First-principles data

Q: What does PBEsol give for Nb2ZrMoO8 [Pmm2] (-3% uniaxial strain along [010])?
A: The lattice parameter a is 3.415 Å, the b lattice parameter is 3.567 Å, the cell length c is 9.942 Å, the mass per unit volume is 6.870 g/cm^3, the average nearest-neighbour interatomic distance is 2.091 Å and the shortest O–neighbor distance in the first coordination shell is 2.046 Å.

Q: What does PBEsol give for AsCd2Cl [P3m1] (at a pressure of 3 GPa)?
A: The lattice parameter a is 4.560 Å, the cell length c is 5.482 Å, the mass per unit volume is 5.640 g/cm^3, the average nearest-neighbour interatomic distance is 2.632 Å, the shortest Cl–neighbor distance in the first coordination shell is 2.632 Å and the longest Cl–neighbour distance in the first coordination sphere is 2.740 Å.

Task: estimate the PBEsol result for TiCo intermetallic [Pm-3m] (at a pressure of 12 GPa).
Answer: lattice parameter a 2.879 Å, mass per unit volume 7.429 g/cm^3, average nearest-neighbour interatomic distance 2.494 Å, shortest Ti–neighbor distance in the first coordination shell 2.494 Å, longest Ti–neighbour distance in the first coordination sphere 2.494 Å and relative volume change -5.629 %
Measurements on TiCo (bcc, Pm-3m) at ambient pressure find a = 2.994 Å (298 K).

Task: estimate the PBE+D3(BJ) result for Mo2SSe2Te [P3m1] ((0001)-plane biaxial strain: +0.8%).
Answer: lattice parameter a 3.323 Å, cell length c 12.78 Å, mass per unit volume 6.926 g/cm^3, average nearest-neighbour interatomic distance 2.528 Å, shortest Mo–neighbor distance in the first coordination shell 2.433 Å and longest Mo–neighbour distance in the first coordination sphere 2.701 Å

Q: What does PBEsol give for stannite Cu2S4SnZn?
A: The lattice parameter a is 5.374 Å, the cell length c is 10.77 Å, the mass per unit volume is 4.694 g/cm^3, the average nearest-neighbour interatomic distance is 2.301 Å, the shortest Zn–neighbor distance in the first coordination shell is 2.335 Å and the longest Zn–neighbour distance in the first coordination sphere is 2.335 Å.
Measurements on Cu2S4SnZn (I-42m) find a = 5.427, c = 10.848 Å (kesterite, powder, X-ray diffraction) and a density of 4.54 g/cm³ (kesterite, powder, measured density, not X-ray, direct density measurement).

Q: What does PBE give for the indium phosphide InP?
A: The lattice parameter a is 5.961 Å, the mass per unit volume is 4.571 g/cm^3 and the average nearest-neighbour interatomic distance is 2.581 Å.
As measured, it has a = 5.868 Å (zincblende, 77 K) and a density of 4.81 g/cm³ (cubic, 300 K).

Task: estimate the PBEsol result for CGeSi [Imm2] ((001)-plane biaxial strain: +1%).
Answer: lattice parameter a 3.402 Å, b lattice parameter 3.454 Å, cell length c 14.60 Å, mass per unit volume 4.363 g/cm^3, average nearest-neighbour interatomic distance 2.050 Å and shortest C–neighbor distance in the first coordination shell 1.976 Å

Task: estimate the PBEsol result for zinc-blende CdS [F-43m].
Answer: lattice parameter a 5.833 Å, mass per unit volume 4.836 g/cm^3, average nearest-neighbour interatomic distance 2.526 Å and shortest Cd nearest-neighbor distance 2.526 Å
Experiment gives it a = 5.832 Å (cubic, 300 K) and a density of 4.82 g/cm³ (cubic).

Q: What does PBEsol give for the barium nickel sulfide BaNiS2 [P4/nmm] (+1% axial strain in the [110] direction)?
A: The lattice parameter a is 4.356 Å, the cell length c is 8.746 Å, the mass per unit volume is 5.205 g/cm^3, the average nearest-neighbour interatomic distance is 2.477 Å, the shortest Ba–neighbor distance in the first coordination shell is 3.086 Å and the longest Ba–neighbour distance in the first coordination sphere is 3.618 Å.
Measurements on unstrained BaNiS2 (P4/nmm) find a = 4.44, c = 8.912 Å (300 K, synchrotron powder XRD). Measurements on unstrained BaNiS2 (tetragonal, P4/nmm) find a density of 4.93 g/cm³ (single crystal, from cell volume, X-ray).

Task: estimate the PBE result for PtCu2 intermetallic [P-3m1] ((0001)-plane biaxial strain: +1%).
Answer: lattice parameter a 2.726 Å, cell length c 6.341 Å, mass per unit volume 13.11 g/cm^3, average nearest-neighbour interatomic distance 2.583 Å, shortest Cu–neighbor distance in the first coordination shell 2.530 Å and longest Cu–neighbour distance in the first coordination sphere 2.726 Å

Q: What does PBEsol give for Cu4In3AlO8 [C2/m] (-0.75% biaxial strain in the (001) plane)?
A: The lattice parameter a is 11.52 Å, the b lattice parameter is 3.157 Å, the cell length c is 11.24 Å, the mass per unit volume is 6.181 g/cm^3, the average nearest-neighbour interatomic distance is 1.891 Å and the shortest Cu–neighbor distance in the first coordination shell is 1.805 Å.

Q: What does PBEsol give for CeLaSb2Te2 [P4mm]?
A: The lattice parameter a is 4.339 Å, the cell length c is 9.253 Å, the mass per unit volume is 7.415 g/cm^3, the average nearest-neighbour interatomic distance is 3.150 Å, the shortest Ce–neighbor distance in the first coordination shell is 3.174 Å and the longest Ce–neighbour distance in the first coordination sphere is 3.304 Å.

Task: estimate the PBE+U result for the lithium iron rhodium fluoride LiFeRhF6 [P4_2nm].
Answer: lattice parameter a 4.754 Å and cell length c 9.524 Å

Q: What does PBE give for β-FeB [Pnma] (-2% biaxial strain in the (001) plane)?
A: The lattice parameter a is 5.305 Å, the b lattice parameter is 2.886 Å, the cell length c is 4.064 Å, the mass per unit volume is 7.115 g/cm^3, the average nearest-neighbour interatomic distance is 1.940 Å and the shortest B–neighbor distance in the first coordination shell is 1.776 Å.
As measured, FeB (Pnma) has a = 5.493 Å (polycrystal, XRD, on the paper's own axes). As measured, unstrained FeB (orthorhombic, Pnma) has a density of 6.7 g/cm³.

Q: What does PBEsol give for GeN4Si2 [Imma] ((001)-plane biaxial strain: +0.8%)?
A: The lattice parameter a is 5.629 Å, the b lattice parameter is 5.649 Å, the cell length c is 7.868 Å, the mass per unit volume is 4.907 g/cm^3, the average nearest-neighbour interatomic distance is 1.832 Å and the shortest Ge–neighbor distance in the first coordination shell is 1.970 Å.

Task: estimate the rVV10 result for the tungsten molybdenum telluride WMoTe4 [P-6m2].
Answer: lattice parameter a 3.598 Å, cell length c 14.24 Å, mass per unit volume 8.219 g/cm^3 and average nearest-neighbour interatomic distance 2.767 Å

Task: estimate the PBE+U result for the bismuth iron cobalt oxide Bi2Fe2Co2O9 [P2_1/c].
Answer: lattice parameter a 6.089 Å, b lattice parameter 8.626 Å, cell length c 7.919 Å and angle between the a and c axes of the conventional cell 90.40 °

Task: estimate the r²SCAN result for GePt6Si2 [P-6] ((0001)-plane biaxial strain: +1.5%).
Answer: lattice parameter a 6.633 Å, cell length c 3.533 Å, mass per unit volume 16.03 g/cm^3, average nearest-neighbour interatomic distance 2.476 Å, shortest Si–neighbor distance in the first coordination shell 2.439 Å and longest Si–neighbour distance in the first coordination sphere 2.645 Å

Task: estimate the PBEsol result for Br2Cd3Cl2F2 [Fmmm] (+1% axial strain in the [010] direction).
Answer: lattice parameter a 8.459 Å, b lattice parameter 10.68 Å, cell length c 11.24 Å, mass per unit volume 3.964 g/cm^3, average nearest-neighbour interatomic distance 2.365 Å and shortest F–neighbor distance in the first coordination shell 2.115 Å

Task: estimate the PBEsol result for CoGeNi2Si2 [Pmm2] (at a pressure of 4 GPa).
Answer: lattice parameter a 2.982 Å, b lattice parameter 3.256 Å, cell length c 14.11 Å, mass per unit volume 7.398 g/cm^3, average nearest-neighbour interatomic distance 2.319 Å and mean bond length between the Co site and its 10 nearest neighbours 2.491 Å

Q: What does PBEsol give for NiZnGa2 intermetallic [P-3m1]?
A: The lattice parameter a is 3.850 Å, the cell length c is 4.818 Å, the mass per unit volume is 7.075 g/cm^3, the average nearest-neighbour interatomic distance is 2.411 Å, the shortest Ga–neighbor distance in the first coordination shell is 2.412 Å and the longest Ga–neighbour distance in the first coordination sphere is 2.907 Å.

Q: What does PBE give for Mn2P [P-62m] (spins ferromagnetic)?
A: The lattice parameter a is 6.086 Å, the cell length c is 3.269 Å, the mass per unit volume is 6.692 g/cm^3 and the average nearest-neighbour interatomic distance is 2.326 Å.
Measurements on Mn2P (Fe2P type, P-62m) find a = 6.081, c = 3.46 Å (Mn-rich limit) and a density of 6.32 g/cm³.

Task: estimate the PBE result for MnV2O6 [C2/m].
Answer: lattice parameter a 10.06 Å, b lattice parameter 3.494 Å, cell length c 7.040 Å, mass per unit volume 3.417 g/cm^3, average nearest-neighbour interatomic distance 1.758 Å and angle between the a and c axes of the conventional cell 96.92 °

Task: estimate the PBEsol result for GaAlAs2 [Cm] (-0.8% uniaxial strain along [100]).
Answer: lattice parameter a 13.23 Å, b lattice parameter 4.028 Å, cell length c 6.976 Å, mass per unit volume 4.470 g/cm^3, average nearest-neighbour interatomic distance 2.453 Å and shortest Al–neighbor distance in the first coordination shell 2.449 Å